Simulation summary

ordered Sr₅.₇₅Ca₀.₂₅HfO₈ (space group Cmmm)
functional: r²SCAN0
theoretical energy band gap: 6.18 eV

CdBeS2 (space group Pna21)
functional: evGW0
theoretical energy band gap: 4.19 eV

Y2Mo3O12 (space group Pba2)
functional: DFT-HSE06
theoretical energy band gap: 5.03 eV
measured: Y2Mo3O12 (phase not stated): optical gap = 4.1 eV (undoped, sol-gel sample, absorbs water, optical absorption)

Co₅ZnSr₁₂Si₁₂O₄₂ (space group P1)
functional: r²SCAN+U
theoretical energy band gap: 3.66 eV

K2NiF4-type SnBa₂O₄
functional: DFT-HSE06
theoretical energy band gap: 4.36 eV

Bi₈Ge₇TcTe₂₀ (space group P1)
functional: DFT-HSE06
theoretical energy band gap: 0.72 eV

Nb₈Ti₈TmLa₇Ba₁₂O₆₀ (space group P3m1)
functional: DFT-HSE06
remark: 4f levels left out
theoretical energy band gap: 4.05 eV

BaAg2SnS4 (space group I222)
functional: DFT-HSE06
theoretical energy band gap: 1.40 eV
measured: band gap = 1.77 eV (powder, UV-Vis-NIR diffuse reflectance)

ordered Mg₀.₅Zn₀.₅SiP₂ (space group I-4)
functional: DFT-HSE06
theoretical energy band gap: 2.02 eV

Rb2MnF8 (space group Pnma)
functional: DFT-HSE06
theoretical energy band gap: 2.10 eV

Zr2PdAl2 (space group Pbam), no spin
functional: DFT-r2SCAN
theoretical energy band gap: 0.00 eV

RhHoO₃ (space group Pnma)
functional: an optimally tuned hybrid
remark: 4f levels left out
theoretical energy band gap: 2.10 eV

1T-PtS₂ (space group P-3m1)
functional: r²SCANh
theoretical energy band gap: 1.90 eV
measured: band gap = 0.95 eV (layer-type structure)

Y₅P₄S (space group I4/m)
functional: r²SCAN+rVV10
theoretical energy band gap: 0.00 eV

YTaAs₂O₁₂Se (space group Cc)
functional: DFT-HSE06
theoretical energy band gap: 4.91 eV

InTe (space group R3m)
functional: HSE06+D3
theoretical energy band gap: 0.87 eV
measured: InTe (I4/mcm): band gap = 0.22 eV (polycrystal, optical absorption)

ordered BaZr₀.₇₅Ti₀.₂₅O₃ (space group I4mm)
functional: r²SCANh
theoretical energy band gap: 3.97 eV

MnHg₁₇Mg₁₈S₃₆ (space group C2)
functional: r²SCANh
theoretical energy band gap: 2.13 eV

Sb₂Si₃O₉ (space group P6₃/m)
functional: r²SCAN+rVV10
theoretical energy band gap: 4.65 eV

CdAg₂SiTe₂Se₂ (space group C2)
functional: r²SCAN+rVV10
theoretical energy band gap: 0.81 eV

hcp Zr, no spin
functional: DFT-r2SCAN
theoretical energy band gap: 0.00 eV
measured: Zr (hexagonal, P63/mmc): band gap = 0 eV (a metal, no gap)

In₃CoBi₁₂O₂₈ (space group C2)
functional: DFT-HSE06
theoretical energy band gap: 1.75 eV

PbAgSbTe₃ (space group Imm2)
functional: DFT-HSE06
theoretical energy band gap: 0.00 eV

ordered HgTe₀.₂₅S₀.₇₅ (space group Pmn2₁)
functional: DFT-HSE06
theoretical energy band gap: 0.24 eV